Task: estimate the PBE+U result for AgCrS2 (R3m) (-2% uniaxial strain along [0001]).
Answer: max. atomic spin moment ms 3.135 μB
Experimentally, unstrained AgCrS2 (R3m) has an ordered moment of 2.66 μB (for Cr, 1.5 K, neutron powder diffraction).

Task: estimate the PBE+U result for Ga2Co15Eu2 (R-3m).
Answer: max. atomic spin moment ms 6.720 μB

Task: estimate the PBE result for a sheet of MnPS3 (-0.75% biaxial strain in its plane).
Answer: max. atomic spin moment ms 4.204 μB, total energy per atom referenced to zero strain 1.217 meV per atom and mean normal membrane stress (tension positive) -0.626 N/m

Q: What does PBEsol give for MoReTi2S8 (P3m1)?
A: The max. atomic spin moment ms is 0.000 μB.

Task: estimate the PBE+U result for La2TiBiO6 (R3).
Answer: max. atomic spin moment ms 0.451 μB

Task: estimate the r²SCAN result for CoKF4 (Amm2).
Answer: max. atomic spin moment ms 3.230 μB

Task: estimate the PBE result for Pt2CrSi3 (Pmc21).
Answer: max. atomic spin moment ms 0.270 μB

Q: What does PBEsol give for Hf2NiFeO6 (R3) ((0001)-plane biaxial strain: +3%)?
A: The max. atomic spin moment ms is 3.662 μB and the average of the two in-plane principal stresses (tension taken as positive) is 10.19 GPa.

Q: What does LDA give for manganese selenide (MnSe) (R-3m) ((11-20)-plane biaxial strain: +2%)?
A: The max. atomic spin moment ms is 3.935 μB, the frequency of the highest optical mode at Γ in the computed cell is 182.9 cm^-1, the total energy per atom referenced to zero strain is 6.886 meV per atom and the average of the two in-plane principal stresses (tension taken as positive) is 2.994 GPa.

Q: What does PBE give for CoMnPr (Ima2)?
A: The max. atomic spin moment ms is 2.541 μB.

Task: estimate the PBE+U result for CsLaVO4 (P4/nmm).
Answer: max. atomic spin moment ms 1.000 μB

Q: What does r²SCAN give for KNi2O3 (C2/m)?
A: The max. atomic spin moment ms is 1.230 μB.

Task: estimate the r²SCAN result for VScBaO4 (Cmcm).
Answer: max. atomic spin moment ms 1.650 μB

Task: estimate the PBE+U result for GaFeCsF6 (Imma).
Answer: max. atomic spin moment ms 3.780 μB

Task: estimate the PBE+U result for Fe2Li2B2O7 (P-31c).
Answer: max. atomic spin moment ms 4.200 μB

Task: estimate the PBE result for siderite (iron carbonate) (remark: not the ground state).
Answer: max. atomic spin moment ms 3.717 μB
When it is measured, the ordered moment is 5 μB (calcite type, for Fe, neutron diffraction).